Computed values

NiAs-type molybdenum mononitride [P6_3/mmc], +0.5% uniaxial strain along [0001] by MACE-MPA-0 (machine-learned potential) -> ΔE vs. the undeformed cell 0.211 meV per atom, uniaxial stress (+ tensile, − compressive) 1.307 GPa
HfZr3S8 [I-42m] by SevenNet-0+D3(BJ) (machine-learned potential) -> cell volume per atom 20 Å3/atom
Mg10GeBi [C2], at 1.5 GPa by DFT (PBE) -> unit-cell edge length a 10.87 Å, lattice parameter b 5.428 Å, unit cell dimension c 9.459 Å, crystal density 3.281 g cm⁻³, average nearest-neighbor distance ⟨dNN⟩ 3.055 Å, d_min(Ge–first shell) 3.025 Å
titanium nickelide [P-6m2], on the lattice of TiCu by WC -> net spin moment 0.0 μB per atom
ordered In0.5Al1.5O3 [R3], -1.2% biaxial strain in the (0001) plane by DFT (PBEsol) -> cell volume per atom 9 Å3/atom
L12 MgAg3, +1.5% biaxial strain in the (001) plane, other dimensions held by optB88-vdW -> density of states N(E) averaged over approximately EF ± 0.2 eV 0.287 states/eV per atom, average Fermi velocity 13.05 10⁵ m/s, ΔE vs. the undeformed cell 4.566 meV per atom, half-trace of the in-plane stress tensor (compression negative) 2.589 GPa
gallium(III) antimonide by PBE+D3 -> estimated Vickers hardness (empirical correlation) 4.569 GPa, longitudinal sound velocity vl (polycrystalline) 4.056 km/s, vt (polycrystal) 2.374 km/s, ΘD (elastic) 253.3 K; vs observed: Knoop hardness = 450 kgf/mm² (25 g load, orientation-dependent), longitudinal speed of sound = 4.26 km/s (298 K), transverse speed of sound = 2.52 km/s, Debye temperature = 269 K (from the low-temperature elastic constants, on a single crystal)
strontium hafnium oxide [P4/mbm] by PET-OMAD-S (machine-learned potential) (remark: without LO-TO splitting) -> highest-frequency Γ mode without LO–TO splitting 777 1/cm